- MoReSe4 (P-6m2, No. 187): rVV10 average volume per atom 21.5 Å^3/atom
- pyrargyrite Ag3SbS3, -2.4% biaxial strain in the (0001) plane: PBE+D3(BJ) calculated minimum direct energy gap 0.851 eV
- Ag5CuSn2 (Pm), +3% uniaxial strain along [100], other dimensions held: SevenNet-0 (machine-learned potential) E(ε) − E(0) 4.241 meV atom⁻¹, σ_uniaxial (tensile > 0) 2.293 GPa
- KLiNb2O6 (R32), at 16 GPa: DFT-PBEsol unit cell dimension a 5.281 Å, lattice constant c 13.42 Å, density ρ 5.039 g/cm^3, mean NN distance 1.998 Å, d_min(Nb–first shell) 1.927 Å, d_max from Nb to its first coordination shell 1.969 Å
- InGaSc2N4 (P3m1, No. 156), P3m1 order with 30% unlike pairs: RPBE (remark: doubtful: it includes the strain energy of another functional's geometry) E − E(P3m1 order, 20% unlike pairs) 2.000 meV atom⁻¹
- rutile FeF2 (P42/mnm, No. 136): DFT-PBEsol average volume per atom 11.8 Å^3/atom; vs experiment: volume 12.16 Å³/atom (diffraction)
- In2SbAs (P-4m2, No. 115): MACE-MPA-0 (machine-learned potential) (remark: without LO-TO splitting) highest Γ-point phonon frequency 200 cm-1
- Na3As-type K3As: PET-OMAD-S (machine-learned potential) average volume per atom 36.5 Å^3/atom; vs experiment: volume 36.99 Å³/atom (diffraction)
- ScBN2 (P-62m, No. 189), on the lattice of GaBN2: r2SCAN+rVV10 mean NN distance 1.535 Å, mean Sc-site bond distance (CN = 3) 1.903 Å
- Cd2SSe (P-4m2): PET-MAD-S 1.6 (machine-learned potential) lowest optical phonon frequency at Γ (imaginary shown as negative) 48.11 cm-1
- Na2KSe3 (Amm2, No. 38): DFT-PBE average volume per atom 29.8 Å^3/atom
- AgZn2GaO4 (P2/m, No. 10): PBE+D3 average volume per atom 11.5 Å^3/atom
- Mg4Se3S (Pm-3m, No. 221), +3.6% shear strain between [001] and [110]: PBE0@PBE calculated minimum direct energy gap 3.264 eV
- Cu4InGa3O8 (P-3m1), -3% biaxial strain in the (0001) plane: DFT-PBE E(ε) − E(0) 17.14 meV atom⁻¹, average in-plane normal stress (+ tensile, − compressive) -7.660 GPa
- GeSi7 (Amm2, No. 38), +1% biaxial strain in the (100) plane: optB86b-vdW electron effective mass m* 0.31 m₀
- HfZrGeSiO8 (I-4), -0.8% biaxial strain in the (001) plane: DFT-PBE electron effective mass m* 1.62 m₀
- In2GaPAs2 (P3m1, No. 156), +3% uniaxial strain along [0001], other dimensions held: DFT-PBEsol lowest optical phonon frequency at Γ (imaginary shown as negative) 46.83 cm-1
- Ga3AlAs4 (P3m1), -1.5% uniaxial strain along [0001]: HSEsol calculated minimum direct energy gap 1.339 eV; vs experiment: Ga0.75Al0.25As (alloy, F-43m): band gap 1.81 eV (film, 300 K, direct, reflectivity)
- Ga4Sb3Bi (Amm2): DFT-PBE density ρ 5.755 g/cm^3, mean NN distance 2.701 Å, unit cell dimension a 4.437 Å, lattice constant b 8.870 Å, lattice constant c 12.51 Å, shortest Bi–X distance (X any atom) 2.744 Å
- FePt2Ni (P4/mmm, No. 123), -1% uniaxial strain along [001]: DFT-PBEsol unit cell dimension a 3.824 Å, lattice constant c 3.593 Å, density ρ 15.95 g/cm^3, mean NN distance 2.624 Å, d_min(Ni–first shell) 2.624 Å, d_max from Ni to its first coordination shell 2.704 Å; vs experiment: unstrained FePt2Ni (ferronickelplatinum, P4/mmm): a = 3.871, c = 3.635 Å, density 15.39 g/cm³
- Hf3TiO8 (P-4m2, No. 115): SevenNet-0 (machine-learned potential) average volume per atom 11.0 Å^3/atom
- NaLaHf2O6 (P4/mmm, No. 123), at 9 GPa: DFT-PBE (remark: doubtful) electron effective mass m* 1.12 m₀
- ZrRh (Pm-3m): MACE-MPA-0 (machine-learned potential) longitudinal wave speed cL in a polycrystal 4.746 km s⁻¹, transverse wave speed cT in a polycrystalline solid 1.860 km s⁻¹, ΘD (elastic) 239.3 K; vs experiment: ZrRh (phase not stated): Debye temperature 300 K (calorimetric)
- Ga4Al4P7As (P3m1, No. 156), -0.5% uniaxial strain along [0001]: GFN1-xTB (tight binding) average volume per atom 22.0 Å^3/atom
- W4SeTe7 (P3m1, No. 156): HSE06@PBE calculated VBM–CBM gap 1.02 eV
- VW3CN3 (Cm, No. 8): PET-OMAD-S (machine-learned potential) (remark: without LO-TO splitting) highest Γ-point phonon frequency 802 cm-1
- Hg2Nb2O7 pyrochlore, +1% biaxial strain in the (001) plane: DFT-PBE average volume per atom 13.5 Å^3/atom
- Hg3S2Se (P3m1): Stillinger-Weber (force field) G_VRH 22.18 GPa, E_Hill 59.50 GPa, C11 93.91 GPa, C12 49.19 GPa, C13 44.29 GPa, C33 97.89 GPa
- OsSeTe (Pmn21, No. 31): PET-MAD-S 1.6 (machine-learned potential) average volume per atom 21.0 Å^3/atom
- GeTiO3 (R-3, No. 148): GW (G0W0 from PBE) calculated VBM–CBM gap 2.69 eV
- ScNbNi2 (Pm, No. 6), +1.5% uniaxial strain along [001]: DFT-PBE density of states within about 0.2 eV of the Fermi energy 0.795 states/eV per atom, mean magnitude of the group velocity on the Fermi surface 1.944 10⁵ m/s, E(ε) − E(0) 0.569 meV atom⁻¹, σ_uniaxial (tensile > 0) 0.781 GPa
- BiAl3O6 (Pm): DFT-PBE average volume per atom 12.3 Å^3/atom